Simulation summary

## fluorite-type cobalt disilicide
MACE-MPA-0 (machine-learned potential) results
cell volume per atom: 13.0 Å^3/atom
lab value: volume = 12.87 Å³/atom (diffraction)

## CdMgSSe (P3m1)
GGA-PBEsol results
cell volume per atom: 25.4 Å^3/atom

## Ba2SnTiO6 (P4/mmm), -0.5% uniaxial strain along [100]
rigid-ion Morse (force field) results
cell volume per atom: 13.4 Å^3/atom

## Cu2O3 (Pn-3m)
r²SCAN+D3(BJ) results
cell volume per atom: 9.9 Å^3/atom

## CuGaS2 (R3m)
PET-OMat-S (machine-learned potential) results
cell volume per atom: 17.7 Å^3/atom
lab value: CuGaS2 (I-42d): volume = 18.75 Å³/atom (diffraction)

## ScTiO3 (R3m)
MACE-MPA-0 (machine-learned potential) results
cell volume per atom: 12.6 Å^3/atom

## LiAgB2Si2 (P-3m1), at 1.5 GPa
WC results
cell volume per atom: 13.1 Å^3/atom

## RuNiCuAl (P4mm), +1% uniaxial strain along [001]
GGA-PBEsol results
cell volume per atom: 12.1 Å^3/atom

## SnGe (I-4m2), -1% uniaxial strain along [110]
DFT-LDA results
cell volume per atom: 22.5 Å^3/atom

## HfMn3Fe3Ge6 (P2), -2% uniaxial strain along [100]
GGA-PBEsol results
cell volume per atom: 13.1 Å^3/atom

## HgZn2SeTe2 (P3m1), +3% biaxial strain in the (10-10) plane
PET-OMAD-S (machine-learned potential) results
cell volume per atom: 29.1 Å^3/atom

## Ge5SSeTe3 (Cm), +2% uniaxial strain along [010]
PET-OMat-S (machine-learned potential) results
cell volume per atom: 26.3 Å^3/atom

## chalcopyrite magnesium silicon nitride (I-42d)
GGA-PBEsol results
cell volume per atom: 10.6 Å^3/atom

## Au2Mg (I4/mmm)
MACE-MPA-0 (machine-learned potential) results
cell volume per atom: 18.2 Å^3/atom

## CsCu2Br3 (Cmcm)
GGA-PBE results
cell volume per atom: 32.5 Å^3/atom
lab value: volume = 29.52 Å³/atom (diffraction)

## WMoN2 (Cc), +1% biaxial strain in the (010) plane
r²SCAN results
cell volume per atom: 10.3 Å^3/atom

## Sn2Ge2SeTe3 (Cm), -1.5% uniaxial strain along [001]
GGA-PBE results
cell volume per atom: 29.3 Å^3/atom

## YGaN2 (P-4m2)
SevenNet-0 (machine-learned potential) results
cell volume per atom: 15.2 Å^3/atom

## Ni6TiSi2 (P-6), at 9 GPa
PET-OMat-S (machine-learned potential) results
cell volume per atom: 10.9 Å^3/atom

## alpha-titanium (P63/mmc), at 8 GPa
GFN1-xTB (tight binding) results
cell volume per atom: 17.4 Å^3/atom
lab value: Ti (P63/mmc) at ambient pressure: volume = 17.64 Å³/atom (diffraction)

## MgZnO2 (Pmn21)
GGA-PBEsol results
cell volume per atom: 11.9 Å^3/atom

## CdVBiO6 (P-1)
DFT-LDA results
cell volume per atom: 12.9 Å^3/atom

## rock-salt titanium nitride (Fm-3m)
GGA-PBE results
cell volume per atom: 9.6 Å^3/atom
lab value: volume = 9.49 Å³/atom (diffraction)

## HfMoN2 (P-6m2), -0.8% uniaxial strain along [1-100]
GGA-PBEsol results
cell volume per atom: 12.3 Å^3/atom

## Sr2ZrTiO6 (P4/mmm), at 6 GPa
rigid-ion Morse (force field) results
cell volume per atom: 12.9 Å^3/atom

## HfSi7C4Ge4 (P3m1)
rev-vdW-DF2 results
cell volume per atom: 15.1 Å^3/atom

## rock-salt cadmium selenide
SCAN results
cell volume per atom: 22.9 Å^3/atom
lab value: CdSe (P63mc): volume = 28.05 Å³/atom (diffraction)

## α′-Ag3In (Pm-3m), -0.8% biaxial strain in the (111) plane
PBE+D3(BJ) results
cell volume per atom: 17.9 Å^3/atom
lab value: unstrained Ag3In (Pm-3m): volume = 17.79 Å³/atom (diffraction)

## LaZnSbO (P4/nmm)
MACE-MPA-0 (machine-learned potential) results
cell volume per atom: 21.5 Å^3/atom

## HgPbSTe (R3m)
MACE-MPA-0 (machine-learned potential) results
remark: doubtful: it relaxed to a cell whose proportions differ from the given one's by over 8%
cell volume per atom: 35.8 Å^3/atom

## Sn5SSe4 (R-3m)
GGA-PBEsol results
cell volume per atom: 25.8 Å^3/atom

## Ga2Al2As3Bi (Pm)
GFN1-xTB (tight binding) results
cell volume per atom: 26.4 Å^3/atom